{"compound": "TlCl (thallium chloride)", "space_group": "Cmcm", "method": "optPBE-vdW", "calculated band gap [eV]": 2.6, "observed": "TlCl (CsCl structure, Pm-3m): band gap 3.25 eV (4.2 K, indirect, X6+ to R6-)"}
{"compound": "Ba3La", "space_group": "Fm-3m", "method": "rMS-RPBEl", "density of states within about 0.2 eV of the Fermi level [states/eV per atom]": 1.167, "mean Fermi velocity [10⁵ m/s]": 3.015}
{"compound": "Ga5NP4", "space_group": "R3m", "method": "PBEsol", "remark": "without LO-TO splitting", "highest zone-center phonon frequency [cm-1]": 575}
{"compound": "ZnGeO3 (zinc metagermanate)", "space_group": "C2/c", "method": "PBEsol", "formation energy [eV/atom]": -1.6}
{"compound": "Cl6KRb2Sc", "space_group": "R-3", "method": "PBEsol", "energy of mixing from K3ScCl6 and Rb3ScCl6 in the R-3 structure [meV/atom]": -8.840}
{"compound": "Gd3OZr", "space_group": "P-4m2", "system": "uniaxial strain ∥ [001]: -1.5%", "method": "PBEsol", "volume [Å³/atom]": 22}
{"compound": "D022 Pt3V", "space_group": "I4/mmm", "method": "AM05", "volume [Å³/atom]": 14, "observed": "volume 14.58 Å³/atom (diffraction)"}
{"compound": "Cu2PbTe3", "space_group": "Cm", "method": "r2SCAN", "lattice constant a [Å]": 7.557, "lattice constant b [Å]": 13.29, "lattice constant c [Å]": 4.370, "density [g/cm³]": 6.665, "mean distance to the nearest neighbour [Å]": 2.628, "mean distance from Pb to its 4 nearest neighbours [Å]": 2.968}